First-principles data

ScAuIn5 (space group P4/mmm) by WC (remark: doubtful: it includes the strain energy of another functional's geometry) → heat of formation -0.2 eV per atom
Sc5Ni (space group C2/m), external pressure of 8 GPa by r2SCAN → V/N 20 Å3/atom
LuFe2CoC (space group P4/mmm) by PBEsol (remark: doubtful: two programs disagree under PBEsol) → D(E) averaged from about 0.2 eV below to about 0.2 eV above EF 0.950 states/eV per atom
MoFe2B4 (space group Immm), +2% biaxial strain in the (001) plane by PBEsol → V/N 8 Å3/atom; vs expt.: unstrained MoFe2B4 (Immm): volume = 8.47 Å³/atom (diffraction)
VNiGe (space group Pnma) by HSE06 → calculated Eg 0.0 eV
C5H10F6N2O4Se2 (space group P21/c) by DD-RSH-CAM → calculated min. direct gap 8.591 eV
Y2AuMg (space group Fm-3m), +1% equibiaxial strain in (111) by LDA → D(E) averaged from about 0.2 eV below to about 0.2 eV above EF 0.896 states/eV per atom, Fermi-surface average of vF 3.208 10⁵ m/s
Xe (space group Im-3m), external pressure of 2 GPa by rVV10 (remark: doubtful) → mh* (harmonic average over directions) 0.869 m₀
rock-salt SnTe (space group Fm-3m), under uniaxial strain of +1% in the [111] direction by TM → total energy per atom referenced to zero strain 0.282 meV per atom, uniaxial stress (tension positive) 0.389 GPa
TaMo7 (space group P4/mmm), -1.6% uniaxial strain along [110] by r2SCAN → average transverse strain 0.388 %
Hf4AuIn3 (space group I4/mmm) by PET-OMat-S (machine-learned potential) → lowest zone-center optical phonon frequency (negative if imaginary) 61.80 cm⁻¹
Ba2GeO2S2 (space group P21/m) by GW (G0W0 from r2SCAN) → calculated min. direct gap 4.811 eV
Li6PO5I (space group F-43m), +3% equibiaxial strain in (001) by MACE-MPA-0 (machine-learned potential) → total energy per atom referenced to zero strain 7.532 meV per atom, mean biaxial stress (tension positive) 3.196 GPa
Mg6Te5Se (space group C2/m), under uniaxial strain of -3.6% in the [010] direction by HSE06 → V/N 25 Å3/atom
K2MgCl2I2 (space group I4/mmm), external pressure of 1.5 GPa by GW (G0W0 from PBEsol) → calculated min. direct gap 6.101 eV, median optical transition energy E_med 10.47 eV
Fe4Al3 (space group I4/mmm) by EAM (force field) (remark: doubtful: it relaxed to a cell whose proportions differ from the given one's by over 8%; without LO-TO splitting) → highest-frequency Γ mode without LO–TO splitting 299 cm⁻¹